compound & symmetry & case & theory & remark & result & expt. \\
\hline
LuBiO$_{3}$ & Pnma, no. 62 & Ti at the Bi position, with 25% titanium & hybrid DFT (HSE06) & - & theoretical maximum bandgap in the neighbourhood of the Fermi energy 1.507 eV; theoretical HOMO-LUMO energy gap ΔE$_{HL}$ 1.264 eV; total spin moment m$_{s}$ of the cell 1 μ_B; maximum local spin moment 0.145 μ_B & - \\
Cs$_{2}$MgFeC$_{6}$N$_{6}$ & Fm$\bar{3}$m, no. 225 & B at the C position, site fraction 1/12 & hybrid DFT (HSE06) & - & theoretical maximum bandgap in the neighbourhood of the Fermi energy 2.627 eV; theoretical HOMO-LUMO energy gap ΔE$_{HL}$ 2.066 eV; total spin moment m$_{s}$ of the cell 1 μ_B; maximum local spin moment 0.955 μ_B & - \\
ZrP$_{2}$O$_{6}$F$_{2}$ & - & H at the F position in a sheet, site fraction 1/6 & hybrid DFT (HSE06) & - & theoretical maximum bandgap in the neighbourhood of the Fermi energy 6.116 eV; theoretical HOMO-LUMO energy gap ΔE$_{HL}$ 6.116 eV & - \\
SrCaTi$_{2}$N$_{4}$ & P4mm, no. 99 & C at the N position (site 3 of 3), site fraction 1/16 & AM05 & - & theoretical maximum bandgap in the neighbourhood of the Fermi energy 0.592 eV; theoretical HOMO-LUMO energy gap ΔE$_{HL}$ 0.000 eV & - \\
Ba$_{2}$BiTaO$_{6}$ & R$\bar{3}$, no. 148 & - & AM05+U & - & theoretical maximum bandgap in the neighbourhood of the Fermi energy 2.523 eV; theoretical HOMO-LUMO energy gap ΔE$_{HL}$ 2.523 eV & Ba2BiTaO6 (R-3): band gap 3.2 eV (film, 40 nm, optical absorption) \\
Bi$_{2}$Ge$_{3}$O$_{9}$ & P6$_{3}$/m, no. 176 & Ni at the Ge position, site fraction 1/6 & DSH & doubtful & theoretical maximum bandgap in the neighbourhood of the Fermi energy 3.287 eV & - \\
molybdenum(IV) oxide & R3m, no. 160 & - & r2SCAN+D3(BJ) & - & theoretical maximum bandgap in the neighbourhood of the Fermi energy 0.675 eV; theoretical HOMO-LUMO energy gap ΔE$_{HL}$ 0.675 eV & - \\
Cd$_{6}$ZnS$_{7}$ & I$\bar{4}$m2, no. 119 & neutral vacant S site (site 1 of 4), simulation box of 28 atoms & DD-r2SCANH & - & theoretical maximum bandgap in the neighbourhood of the Fermi energy 2.213 eV; theoretical HOMO-LUMO energy gap ΔE$_{HL}$ 2.213 eV & - \\